Compound, Space group, Case, Functional, Remark, Result, experiment
rhombohedral LiBiO3 (lithium bismuthate), R-3, -, r2SCAN meta-GGA, -, cell volume per atom 12.4 Å^3/atom, -
AlTaO4, P-4m2, -, r2SCAN meta-GGA, -, calculated Eg^dir 3.394 eV, -
monoclinic LiPSe2, Cc, same cell size and shape as LiAsSe2, DFT (PBE), -, average nearest-neighbor distance ⟨dNN⟩ 2.400 Å; average nearest-neighbor distance at the 3-coordinate P site 2.329 Å, -
LuFe2, Fd-3m, -, DFT (PBEsol), -, D(E) averaged from about 0.2 eV below to about 0.2 eV above EF 0.866 states/eV per atom; spin polarization near the Fermi level 21.54 %; largest single-site spin moment (m_max) 1.653 μB, "ordered moment 1.7 μB (for Fe, by neutron diffraction)"
α-trigermanium tetranitride, -, -2.4% equibiaxial strain in (0001), DFT (PBEsol), -, cell volume per atom 12.1 Å^3/atom, -
monoclinic FePdAs2Se2, P21, at 10 GPa, PET-OMAD-S (machine-learned potential), -, cell volume per atom 15.6 Å^3/atom, -
monoclinic ordered InGa0.5Al0.5Se3, Cm, -, DFT (PBEsol), -, d_avg (Se site to first-shell neighbours) 2.581 Å, -
tetragonal ordered AlP0.75As0.25, P-4m2, -, DFT (PBE), -, ΔHf -0.59 eV atom⁻¹, -
hexagonal Ti6CoCu, P-6m2, -, DFT (PBE), -, D(E) averaged from about 0.2 eV below to about 0.2 eV above EF 1.388 states/eV per atom; spin polarization near the Fermi level 1.44 %; largest single-site spin moment (m_max) 0.056 μB, -
monoclinic HfSSe, C2/m, -, optB88-vdW, -, lowest ω_opt(Γ) (< 0 if imaginary) 54.64 cm^-1, -
Ti2IrPdSi4, Pm, -, r2SCAN meta-GGA, -, ΔHf -0.52 eV atom⁻¹, -
trigonal Ga2AlP3, P3m1, -, PET-MAD-S 1.6 (machine-learned potential), -, ΔHf -0.59 eV atom⁻¹, -
hexagonal IrAl3, P-6m2, -, DFT (PBEsol), -, D(E) averaged from about 0.2 eV below to about 0.2 eV above EF 0.400 states/eV per atom, -
zinc blende Si0.5Ge0.5, -, -, vdW-DF-cx, -, isotropic shear modulus μ (Hill approximation) 54.79 GPa; E_Hill 132.0 GPa; C11 128.3 GPa; C44 67.18 GPa, -
In4GaAlAs6, P3m1, -, PET-MAD-S 1.6 (machine-learned potential), without LO-TO splitting, maximum zone-center phonon frequency (no LO-TO splitting) 366 cm^-1, -
monoclinic Ca3WO6 (tricalcium tungstate), P21/c, +1.6% equibiaxial strain in (001), DFT (PBE), -, largest O–ligand distance in the first coordination shell 1.964 Å; out-of-plane strain normal to (001) -1.105 %, -
Ga2PSb, R3m, at 8 GPa, DFT-LDA, -, lowest ω_opt(Γ) (< 0 if imaginary) 40.67 cm^-1, -
zinc blende iron mononitride, -, -1.6% uniaxial strain parallel to [110], DFT (PBEsol), -, D(E) averaged from about 0.2 eV below to about 0.2 eV above EF 0.647 states/eV per atom; mean carrier speed at the Fermi energy 3.680 10⁵ m/s; elastic strain energy 1.748 meV atom⁻¹; σ_uniaxial (tensile > 0) -3.545 GPa, -
hexagonal Zr2CO, P63/mmc, -, SevenNet-0 (machine-learned potential), -, "C44 47.77 GPa; polycrystalline Poisson's ratio ν (Hill average) 0.331; isotropic aggregate VP 6.571 km s⁻¹; speed of sound (shear waves, polycrystal) 3.302 km s⁻¹; Debye characteristic temperature from elastic data 471.0 K", -
hexagonal InScAsI, P-6m2, -, DFT (PBE), doubtful, D(E) averaged from about 0.2 eV below to about 0.2 eV above EF 0.396 states/eV per atom, -
Rb2PdTe2, Immm, +1.5% biaxial strain in the (001) plane, DFT-LDA, -, elastic strain energy 2.821 meV atom⁻¹; average in-plane stress (σxx + σyy)/2 (tensile > 0) 0.995 GPa, -
β-disodium disulfide, -, +2% equibiaxial strain in (0001), DFT (PBEsol), -, effective mass of electrons 0.56 m_e, -
ZnHgSTe, Pmm2, +3% shear strain between [100] and [001], Stillinger-Weber (force field), without LO-TO splitting, maximum zone-center phonon frequency (no LO-TO splitting) 419 cm^-1, -
tetragonal Sr2TiPbO6, P4/mmm, -, MACE-MPA-0 (machine-learned potential), -, bulk modulus 131 GPa, -